Calculated properties

Calculations on cubic BAs (space group F-43m) (+3% biaxial strain in the (001) plane) with GW (G0W0@PBE) yield a calculated minimum vertical band gap of 3.583 eV. When unstrained BAs (zinc blende, F-43m) is measured, the smallest direct gap is 4.12 eV (300 K, spectroscopic ellipsometry).
With PBEsol, we obtain for ε-ZrH2 (space group I4/mmm) (at 16 GPa) a mean atomic volume of 8.1 Å^3/atom. Measurements on ZrH2 (I4/mmm) at ambient pressure find a volume of 9.13 Å³/atom (diffraction).
Calculations on Pd (space group Fm-3m) with PET-OMAD-S (machine-learned potential) yield a Hill-averaged shear modulus G_H of 32.33 GPa, an aggregate Young's modulus Y (VRH) of 92.18 GPa, an elastic stiffness constant C11 of 219.8 GPa, an elastic stiffness constant C12 of 198.9 GPa, an elastic stiffness constant C44 of 65.59 GPa and a VRH Poisson's ratio of 0.425. When it is measured, the shear modulus is 48 GPa (fcc, 293 K), the Young's modulus is 117 GPa (99.5% purity), the C11 is 221 GPa (fcc, single crystal), the C12 is 176.04 GPa (single crystal, 300 K), the C44 is 71.6 GPa (fcc) and the Poisson's ratio is 0.375.
Calculations on ZB InP (ε_biax = -1% in the (111) plane) with r2SCAN yield a direction-averaged hole mass m_h (harmonic mean) of 0.173 m₀, an E_strain of 2.764 meV/atom and a mean in-plane stress σ_∥ (positive = tensile) of -1.514 GPa. Measurements on unstrained InP (zincblende, F-43m) find a hole mass of 0.6 m_e.
With LDA, we obtain for fluorite-type BaCl2 a calculated energy band gap of 5.63 eV.
With LDA, we obtain for Ta2RuCu (space group I4/mmm) an average DOS within approximately ±0.2 eV of the Fermi level of 0.704 states/eV per atom and an average electron speed at the Fermi level of 4.779 10⁵ m/s.
Calculations on rock-salt KF with PBEsol yield an a of 5.293 Å, a mass density of 2.603 g/cm3, an average distance from each atom to its closest neighbor of 2.646 Å and a mean separation ⟨d⟩ between potassium and its 6 closest neighbors of 2.646 Å. When it is measured, a = 5.36 Å (rock salt, X-ray diffraction) and the density is 2.48 g/cm³ (carobbiite).
With PBEsol, we obtain for D022 TiAl3 (space group I4/mmm) an average DOS within approximately ±0.2 eV of the Fermi level of 0.436 states/eV per atom, an average electron speed at the Fermi level of 4.598 10⁵ m/s, a Drude plasma energy ħω_p averaged over directions of 4.245 eV, an intraband plasma frequency ω_p (E ∥ ab) of 4.358 eV, a c-axis Drude plasma frequency of 4.009 eV and a ⟨ρλ⟩ (orientational average) of 14.27 10⁻¹⁶ Ω m².
With PBEsol, we obtain for rock-salt PbSe (space group Fm-3m) (uniaxial strain ε = +4.5% along [001]) a calculated energy band gap of 0.23 eV. Experiment gives unstrained PbSe (Fm-3m) a band gap of 0.28 eV (300 K).
Calculations on sphalerite (ZnS) (+2% [110] uniaxial strain, lateral dimensions fixed) with PBEsol yield a conduction-band effective mass of 0.17 m₀. As measured, unstrained ZnS (zincblende, F-43m) has an electron mass of 0.34 m_e (average mass at zone centre).
Calculations on AlB2-type TaB2 (space group P6/mmm) (ε_biax = -2% in the (11-20) plane) with LDA yield an average DOS within approximately ±0.2 eV of the Fermi level of 0.300 states/eV per atom, an average electron speed at the Fermi level of 9.274 10⁵ m/s, a Drude plasma energy ħω_p averaged over directions of 9.262 eV and a ⟨ρλ⟩ (orientational average) of 5.847 10⁻¹⁶ Ω m².
With GW (G0W0@PBE), we obtain for rock-salt MgO (P = 1.5 GPa) a calculated minimum vertical band gap of 7.274 eV. As measured, MgO (rock-salt, Fm-3m) at ambient pressure has a band gap of 7.8 eV (approximate).
With PBE, we obtain for Sc2GaN3 (space group I4/mmm) (-4.5% [001] uniaxial strain, lateral dimensions fixed) a conduction-band effective mass of 0.25 m₀.
With HSE06@PBE, we obtain for NaNCO (space group R3m) (ε_biax = -1% in the (0001) plane) a calculated minimum vertical band gap of 6.146 eV.
With SevenNet-l3i5 (machine-learned potential), we obtain for hcp Mg (space group P63/mmc) (+1.5% biaxial strain in the (0001) plane) (remark: without LO-TO splitting) a highest optical phonon frequency at Γ of 223 cm-1. Measurements on unstrained Mg (hcp, P63/mmc) find a highest zone-centre phonon of 7.23 THz (290 K, Γ3+ mode, from force-constant fit to measured phonon data).
Calculations on half-Heusler ScNiSb (uniaxial strain ε = -2.4% along [001]) with PBEsol yield a mass density of 6.898 g/cm3, an average distance from each atom to its closest neighbor of 2.603 Å, a shortest Sb–neighbor distance in the first coordination shell of 2.603 Å, a longest center-to-vertex distance in the Sb coordination polyhedron of 2.603 Å and an average Poisson strain of 0.565 %.